DFT results

Crystal	Space group	Case	measured	Functional	Remark	Calculated smallest direct gap [eV]
GeS	-	two-dimensional crystal	-	HSEsol	-	1.075
InAlO3	R3c	-	-	PBE	-	2.533
Li₂ScBiS₄	C2/m, monoclinic	-	-	WC	-	1.785
Sc₂InAlN₄	R3̄m, rhombohedral	-	-	PBEsol	-	2.025
InGaSSe	-	sheet, +1% biaxial strain in its plane	-	HSE06@PBE	-	2.159
Li₈SiO₆	P6₃cm, hexagonal	-	-	PBE	-	4.706
LuYO3	P3m1	+2% biaxial strain in the (0001) plane, other dimensions held	-	HSE06	-	5.836
Sr4PtO6	R-3c	+2% uniaxial strain along [1-100]	-	PBEsol	-	2.187
rock salt CaO	Fm3̄m, cubic	-	smallest direct gap 6.88 eV (NaCl type, single crystal, 2 K, direct gap at X point)	GLLB-SC	-	7.625
CdI2-type HfSe₂	-	biaxially strained by -3% in the (0001) plane, cell otherwise fixed	unstrained HfSe2 (1T, P-3m1): smallest direct gap 2.02 eV (reflectivity)	PBE0	doubtful: the step to a band edge, which was taken from another method's bands, may not hold here	2.359
HfZrSnSe₆	-	two-dimensional crystal	-	PBEsol	doubtful: the gap is so narrow that the bands may be crossed or inverted	0.482
HfZr2SiO8	P-4m2	-	-	optB88-vdW	-	1.798
GaAlO₃	R3c, rhombohedral	-	GaAlO3 (alloy, R-3c): band gap 6.45 eV (film, XPS energy-loss onset)	PBEsol	-	3.703
ordered Sn₀.₂₅Si₀.₇₅C	P3m1, trigonal	-3% equibiaxial strain in (0001)	-	GW (G0W0 from PBE)	-	2.961
Al2TeSe	R3m	-	-	PBE+D3(BJ)	-	1.266
cubic BaF₂	-	-	smallest direct gap 11.0 eV (far-UV reflectance)	PBEsol	-	6.794
Li3PS4	I-42m	+2% uniaxial strain along [110]	-	HSE06@PBE	-	4.030
ordered Sn₀.₅Si₀.₅O₂	Cmmm, orthorhombic	-2% equibiaxial strain in (001)	-	PBEsol	-	2.409
Ta₃VS₁₀	P4̄, tetragonal	-	-	PBEsol	-	0.384
GeSe	-	sheet	-	HSE06@PBE	-	1.556
SrCdBiF	P4/nmm, tetragonal	cell parameters taken from SrCdSbF	-	LDA	-	0.704
A-type Y₂O₃	-	-	Y2O3 (Ia-3): band gap 5.6 eV (approximate)	HSE06@PBE	-	6.190
cubic K₂TeBr₆	Fm3̄m, cubic	-	-	PBEsol	-	2.097
ordered ZnS₀.₅Se₀.₅	P4̄m2, tetragonal	+1.5% equibiaxial strain in (001)	-	HSE06@PBE	-	2.624
ordered Sn₀.₂Si₀.₃Ge₀.₅	I4̄m2, tetragonal	+2.4% equibiaxial strain in (001)	-	HSE06	-	0.471
KMgP	P4/nmm, tetragonal	-	-	PBE	-	1.904
wurtzite GaSb	P6₃mc, hexagonal	P = 2 GPa	GaSb (P63mc): band gap 0.84 eV (nanostructure, monochromated valence EELS onset)	HSE06	-	0.795
HfZrSi₂O₈	C222, orthorhombic	-	-	AM05	-	3.503
HfZr₂TiO₈	Pm, monoclinic	-	-	r2SCAN	-	4.147
GaAl₂N₃	Cm, monoclinic	-0.75% equibiaxial strain in (010)	GaAl2N3 (alloy, P63mc): band gap 4.87 eV (film, optical transmittance and reflectance)	HSE06@PBE	-	4.772
AlH₃	R3̄c, rhombohedral	[0001] axis strained uniaxially by +1%	unstrained AlH3 (R-3c): optical gap 3.72 eV (powder, UV-vis diffuse reflectance absorption edge)	PBEsol	-	2.017
ZrSnO₄	Pc, monoclinic	-	-	PBEsol	-	3.156